First-principles data

Within PBE+D3(BJ), TaTi₂S₄Se₂ (P3̄m1, #164) is found to have a mean atomic volume of 19.1 Å³ per atom. Within r²SCAN, MnGeO₄ (Cmmm, #65) (on the lattice of MnSnO4) (remark: doubtful) is found to have a density of states within about 0.2 eV of the Fermi energy of 0.013 states/eV per atom. SiPb (F4̄3m, #216) was studied in SCAN, where its mean atomic volume equals 29.3 Å³ per atom. TiPtTe₄ (P2/m, #10) was studied in PBE+D3(BJ), where its mean atomic volume equals 25.5 Å³ per atom. Within GGA-PBEsol, ordered AlP₀.₅As₀.₅ (R3m, #160) (+1% uniaxial strain along [0001]) is found to have a lowest Γ-point phonon frequency excluding acoustic modes (imaginary reported as negative) of 86.91 cm⁻¹ and an average ε_∞ of 8.962. B₂NP (P3m1, #156) (+1% uniaxial strain along [0001]) was studied in GGA-PBEsol, where its strain energy equals 1.712 meV per atom and its axial stress under uniaxial loading (tensile positive) equals 6.305 GPa. Within GGA-PBEsol, GeSi9 (R3m) (+0.8% uniaxial strain along [0001]) is found to have a calculated E_g of 0.40 eV. Within GGA-PBEsol, CsMnI₃ (P6₃/mmc, #194) is found to have a calculated minimum direct energy gap of 1.778 eV. A 2D form of Sb₂Te₃ was studied in PBE+D3(BJ), where its valence band maximum below the vacuum level equals 4.96 eV. Within GGA-PBE, trilayer nickelate La₄Ni₃O₈ (+2% biaxial strain in the (001) plane, other dimensions held) is found to have a spin polarization near E_F of -45.45 %, a largest atomic spin magnetic moment of 0.592 μ_B, a strain energy of 11.92 meV per atom and a ⟨σ_∥⟩ (tension positive) of 6.756 GPa. Within rev-vdW-DF2, wurtzite SiC (started as wurtzite) is found to have a relative energy vs. the P3m1 polymorph of -788.4 meV per atom. Within r²SCAN, CdBeSeTe (P3m1, #156) is found to have a calculated E_g of 1.66 eV. Within HSE06@PBE, ordered Zr₀.₇₅Hf₀.₂₅O₂ (P4̄m2, #115) (+2% biaxial strain in the (001) plane, other dimensions held) is found to have a calculated E_g of 5.83 eV. Within mBJ, orthorhombic MgGeN2 (Pna21) (+1.5% uniaxial strain along [001], other dimensions held) is found to have a calculated minimum direct energy gap of 4.235 eV. As measured, MgGeN2 (Pna21) has a band gap of 4.28 eV (film, optical transmittance). NaAuS₂ (I4₁/amd, #141) was studied in PET-MAD-S 1.6 (machine-learned potential), where its isotropic shear modulus μ (Hill approximation) equals 21.15 GPa, its E_VRH equals 55.29 GPa, its ν_VRH equals 0.307, its polycrystalline longitudinal elastic wave velocity v_l equals 3.560 km/s, its aggregate shear-wave velocity V_S equals 1.878 km/s and its Debye temperature Θ_D from the average sound velocity equals 231.6 K. Within GGA-PBEsol, 2H-Au is found to have a density of states within about 0.2 eV of the Fermi energy of 0.304 states/eV per atom and a mean magnitude of the group velocity on the Fermi surface of 12.61 10⁵ m/s. YAlO₃ (Imma, #74) (-0.75% uniaxial strain along [100]) was studied in r²SCAN, where its effective mass of electrons equals 0.78 m₀. Within GFN1-xTB (tight binding), InGa₂P₃ (P3m1, #156) is found to have a mean atomic volume of 23.4 Å³ per atom. Within GGA-PBEsol, ilmenite-type ZnSnO₃ (R3̄, #148) (-0.5% biaxial strain in the (10-10) plane) is found to have a mean atomic volume of 11.4 Å³ per atom. CoMnO₃ (R3̄, #148) (+1.5% uniaxial strain along [0001]) was studied in PET-OMat-S (machine-learned potential), where its strain energy equals 1.332 meV per atom and its axial stress under uniaxial loading (tensile positive) equals 2.887 GPa. Within GGA-PBEsol, Cd2Zn3S3Se2 (R3m) is found to have a lowest Γ-point phonon frequency excluding acoustic modes (imaginary reported as negative) of 26.17 cm⁻¹. Pb₂Ti₄O₉F₂ (C2/m, #12) (+2.25% shear strain between [010] and [100]) was studied in GGA-PBEsol, where its ⟨d_NN⟩ equals 1.981 Å, its minimum first-shell distance around F equals 2.278 Å and its d_max from F to its first coordination shell equals 2.571 Å. rock-salt BaS (+1% uniaxial strain along [001]) was studied in GGA-PBE (remark: without LO-TO splitting), where its highest-frequency Γ mode without LO–TO splitting equals 140 cm⁻¹. When unstrained BaS (Fm-3m) is measured, the highest zone-centre phonon is 150 cm⁻¹ (infrared reflection TO mode). Within SevenNet-0+D3(BJ) (machine-learned potential), ordered Mg₀.₅Zn₀.₅Co₂O₄ (F4̄3m, #216) (remark: without LO-TO splitting) is found to have a highest-frequency Γ mode without LO–TO splitting of 681 cm⁻¹. Within LDA, CdNiO₂ (P3m1, #156) is found to have a calculated E_g of 0.00 eV. Cs2LiNi3F12 (C2/m) was studied in r²SCAN, where its net magnetization equals 0.06 μB per atom. zinc-blende CdTe (F4̄3m, #216) (+2.4% uniaxial strain along [001]) was studied in GGA-PBEsol, where its lowest Γ-point phonon frequency excluding acoustic modes (imaginary reported as negative) equals 140.2 cm⁻¹. AgNiAsBr (R3m) was studied in GGA-PBE, where its lattice parameter a equals 3.579 Å, its length of lattice vector c equals 21.95 Å, its density ρ equals 6.575 g/cm^3, its ⟨d_NN⟩ equals 2.530 Å, its minimum first-shell distance around Ni equals 2.409 Å and its d_max from Ni to its first coordination shell equals 2.591 Å. Within GGA-PBEsol, CsCrCl₃ (C2/m, #12) (remark: not the ground state) is found to have a net magnetization of 0.80 μB per atom. ZrMoSiGe (Pmmm, #47) (at 12 GPa) was studied in r²SCAN, where its lattice parameter a equals 3.470 Å, its b-axis lattice constant equals 3.947 Å, its length of lattice vector c equals 4.509 Å, its density ρ equals 7.740 g/cm^3, its ⟨d_NN⟩ equals 2.628 Å and its minimum first-shell distance around Mo equals 2.628 Å. Within r²SCAN, a sheet of InGaSe2 (-1.5% biaxial strain in its plane) (remark: doubtful) is found to have a CBM depth below vacuum of 4.16 eV. Within rSCAN, perovskite SrCoO₃ (-2% biaxial strain in the (001) plane) is found to have a density of states within about 0.2 eV of the Fermi energy of 0.587 states/eV per atom, a spin polarization near E_F of -70.62 %, a largest atomic spin magnetic moment of 2.103 μ_B, a strain energy of 4.089 meV per atom and a ⟨σ_∥⟩ (tension positive) of -4.024 GPa. As measured, SrCoO3 (cubic perovskite, Pm-3m) has an ordered moment of 2.5 μB (single crystal, for Co, high-pressure synthesis).